Simulation summary

formula & space group & case & theory & remark & result & measured \\
\hline
K$_3$BiNb$_2$O$_9$ & P4mm & - & PBE & - & mean atomic volume 13.8 Å^3/atom & - \\
Ge$_2$MoCrS$_6$ & - & 2D sheet & PBE & not the ground state & electronic DOS in a window of about ±0.2 eV centered on the Fermi energy 0.373 states/eV per atom; spin polarisation in the vicinity of the Fermi level 24.14 %; largest single-site spin moment (m$_{max}$) 2.892 μ_B & - \\
ZrSi$_4$C$_5$ & R3m & - & SevenNet-l3i5+D3(BJ) (machine-learned potential) & - & mean atomic volume 11.4 Å^3/atom & - \\
ordered Cd$_{0.5}$Hg$_{0.5}$Se & P3m1 & - & PBE & - & mean atomic volume 30.4 Å^3/atom & - \\
KBiZr$_2$O$_6$ & Pmm2 & - & MACE-MPA-0 (machine-learned potential) & - & mean atomic volume 15.1 Å^3/atom & - \\
HfPtSi$_2$ & Pmn2$_1$ & - & PET-MAD-S 1.6 (machine-learned potential) & - & lowest optical phonon frequency at Γ (imaginary shown as negative) 75.53 cm⁻¹ & - \\
CuTaS$_3$ & Amm2 & - & PBE & - & electronic DOS in a window of about ±0.2 eV centered on the Fermi energy 0.399 states/eV per atom & - \\
Na2SnAs2 & Ibam & - & r2SCAN & - & electron effective mass m* 0.54 mₑ & - \\
SnCdO$_2$ & Cm & Cm order with 100% unlike pairs & PBE+D3(BJ) & - & mean atomic volume 19.0 Å^3/atom & - \\
CsCl-type RuAl & - & - & CHGNet 0.3.0 (machine-learned potential) & - & mean atomic volume 13.5 Å^3/atom & volume = 13.39 Å³/atom (diffraction) \\
D022 VPd$_3$ & - & - & LDA & not the ground state & total magnetic moment per atom 0.06 μ_B/atom & - \\
Cs$_2$FeCl$_4$ & I4/mmm & - & LDA & - & mean atomic volume 27.7 Å^3/atom & - \\
cubic SrZrO$_3$ & - & - & r2SCAN & - & mean atomic volume 14.2 Å^3/atom & SrZrO3 (Pnma): volume = 13.79 Å³/atom (diffraction) \\
ordered Zr$_{0.5}$Ti$_{0.5}$Ge & P-6m2 & started as P-6m2 & vdW-DF-cx & - & electronic DOS in a window of about ±0.2 eV centered on the Fermi energy 0.220 states/eV per atom; mean Fermi velocity ⟨v$_F$⟩ 3.839 10⁵ m/s & - \\
51R-SiC & - & - & r2SCAN+D3(BJ) & - & formation enthalpy -0.38 eV/atom & SiC (phase not stated): formation enthalpy = -15 kcal/mol (298 K) \\
AuGaOTe & R3m & at 2 GPa & rSCAN & - & electronic DOS in a window of about ±0.2 eV centered on the Fermi energy 0.249 states/eV per atom & - \\
ordered SnS$_{1.25}$Se$_{0.75}$ & Cm & Cm order with 46% unlike pairs & r2SCAN+D3(BJ) & - & theoretical smallest direct gap 1.178 eV & SnS1.25Se0.75 (alloy, P-3m1): optical gap = 1.71 eV (300 K, piezoreflectance) \\
HfZrTi$_2$O$_8$ & C222 & - & PBE & doubtful & directionally averaged hole effective mass (harmonic mean) 2.750 mₑ & - \\
GePb$_4$C$_5$ & R3m & - & rev-vdW-DF2 & - & calculated density 9.469 g/cm^3; mean nearest-neighbour distance 2.188 Å; unit-cell edge length a 2.964 Å; lattice parameter c 66.48 Å; average distance from the Pb site to the atoms in its nearest-neighbour shell 3.031 Å & - \\
ordered Zr$_{0.5}$Ti$_{0.5}$Se$_2$ & I-4m2 & +3% biaxial strain in the (001) plane & LDA & - & strain perpendicular to the (001) plane -2.166 % & - \\
WN & P63mc & -1% uniaxial strain along [0001] & PBEsol & - & electronic DOS in a window of about ±0.4 eV centered on the Fermi energy 0.377 states/eV per atom; strain energy 1.586 meV atom⁻¹; stress along the uniaxial loading direction (positive for tension) -5.736 GPa & - \\
hexagonal BN & - & at 3 GPa & rev-vdW-DF2 & - & mean atomic volume 8.4 Å^3/atom & BN (P63/mmc) at ambient pressure: volume = 9.04 Å³/atom (diffraction) \\
GaAlAsSb & R3m & - & PBE & - & θ$_D$^el 300.9 K & - \\
Ti$_2$ZrN$_3$ & P-3m1 & - & PBE & - & electronic DOS in a window of about ±0.4 eV centered on the Fermi energy 0.370 states/eV per atom & - \\